At the MACE-MPA-0 (machine-learned potential) level, anti-Ruddlesden–Popper Ca4As2O (+2% [001] uniaxial strain, lateral dimensions fixed) (remark: without LO-TO splitting) shows a maximum zone-center phonon frequency (no LO-TO splitting) of 396 cm-1.
According to PET-OMat-S (machine-learned potential), IrPdGe2 (P21) (remark: without LO-TO splitting) has a maximum zone-center phonon frequency (no LO-TO splitting) of 204 cm-1.
According to r2SCAN meta-GGA, rock-salt TiN (Fm-3m) (remark: without LO-TO splitting) has a maximum zone-center phonon frequency (no LO-TO splitting) of 522 cm-1.
According to r2SCAN meta-GGA, In2GaP3 (Imm2) (remark: without LO-TO splitting) has a maximum zone-center phonon frequency (no LO-TO splitting) of 365 cm-1.
According to PET-MAD-S 1.6+D3(BJ) (machine-learned potential), In4TeSe2S (No. 156) (remark: without LO-TO splitting) has a maximum zone-center phonon frequency (no LO-TO splitting) of 264 cm-1.
According to DFT (PBEsol), a sheet of WSSe (+1.2% biaxial strain in its plane) (remark: without LO-TO splitting) has a maximum zone-center phonon frequency (no LO-TO splitting) of 414 cm-1.
According to MACE-MPA-0 (machine-learned potential), W2CoNi (P4/mmm) (remark: not the ground state; without LO-TO splitting) has a maximum zone-center phonon frequency (no LO-TO splitting) of 180 cm-1.
According to vdW-DF-C09, Ba2SnTiO6 (Fm-3m) (+2% biaxial strain in the (001) plane) (remark: without LO-TO splitting) has a maximum zone-center phonon frequency (no LO-TO splitting) of 732 cm-1.
At the MACE-MPA-0 (machine-learned potential) level, AgSn (No. 187) (remark: without LO-TO splitting) shows a maximum zone-center phonon frequency (no LO-TO splitting) of 117 cm-1.
According to PET-OMat-S (machine-learned potential), Li6MnO4 (No. 186) (remark: without LO-TO splitting) has a maximum zone-center phonon frequency (no LO-TO splitting) of 726 cm-1.
At the DFT-LDA level, magnesium difluoride (No. 205) (remark: without LO-TO splitting) shows a maximum zone-center phonon frequency (no LO-TO splitting) of 483 cm-1. When MgF2 (P42/mnm) is measured, the highest zone-centre phonon is 515 cm⁻¹ (polarized Raman scattering at room temperature).
At the DFT-LDA level, MoSSe (No. 187) ((0001)-plane biaxial strain: +1.5%) (remark: without LO-TO splitting) shows a maximum zone-center phonon frequency (no LO-TO splitting) of 455 cm-1. As measured, MoSSe (Janus 2H-type monolayer, P3m1) has a highest zone-centre phonon of 444 cm⁻¹ (monolayer, 10 K, Raman).
According to PET-OMat-S (machine-learned potential), IrRhAl2 (No. 123) ((001)-plane biaxial strain: +2%) (remark: without LO-TO splitting) has a maximum zone-center phonon frequency (no LO-TO splitting) of 391 cm-1.
According to DFT (PBE), ordered AgBr0.75Cl0.25 (No. 221) (remark: without LO-TO splitting) has a maximum zone-center phonon frequency (no LO-TO splitting) of 126 cm-1.
At the r2SCAN meta-GGA level, CdHg2Zn2Te5 (Imm2) (remark: without LO-TO splitting) shows a maximum zone-center phonon frequency (no LO-TO splitting) of 177 cm-1.
At the SevenNet-0 (machine-learned potential) level, scandium orthoaluminate (No. 140) (remark: without LO-TO splitting) shows a maximum zone-center phonon frequency (no LO-TO splitting) of 904 cm-1.
At the DFT (PBE) level, CoNiTe2 (No. 164) (uniaxially strained by -2% along [0001]) (remark: without LO-TO splitting) shows a maximum zone-center phonon frequency (no LO-TO splitting) of 228 cm-1.
At the PET-OMat-S (machine-learned potential) level, a two-dimensional crystal of MoSTe (in-plane strain: -1%, biaxial) (remark: without LO-TO splitting) shows a maximum zone-center phonon frequency (no LO-TO splitting) of 422 cm-1.
At the DFT (PBEsol) level, MgCd4ZnS6 (No. 156) (remark: without LO-TO splitting) shows a maximum zone-center phonon frequency (no LO-TO splitting) of 374 cm-1.
According to rigid-ion Morse (force field), BaCaTi2O6 (R3m) (remark: doubtful; without LO-TO splitting) has a maximum zone-center phonon frequency (no LO-TO splitting) of 853 cm-1.
At the MACE-MPA-0 (machine-learned potential) level, titanium monoaluminide (No. 187) ((0001) plane strained biaxially by -3%, remaining dimensions unchanged) (remark: without LO-TO splitting) shows a maximum zone-center phonon frequency (no LO-TO splitting) of 256 cm-1.
According to DFT-LDA, hexagonal nickel sulphide ((11-20)-plane biaxial strain: +2.4%) (remark: without LO-TO splitting) has a maximum zone-center phonon frequency (no LO-TO splitting) of 299 cm-1. In the lab, unstrained NiS (R3m) shows a highest zone-centre phonon of 370 cm⁻¹ (Raman).
At the MACE-MPA-0 (machine-learned potential) level, Au7Zn (No. 10) (remark: without LO-TO splitting) shows a maximum zone-center phonon frequency (no LO-TO splitting) of 148 cm-1.
According to DFT (PBE), hexagonal lithium iodate ((0001)-plane biaxial strain: +2%) (remark: without LO-TO splitting) has a maximum zone-center phonon frequency (no LO-TO splitting) of 765 cm-1. Measurements on unstrained LiIO3 (P63) find a highest zone-centre phonon of 848 cm⁻¹ (single crystal, E1 polar mode, Raman).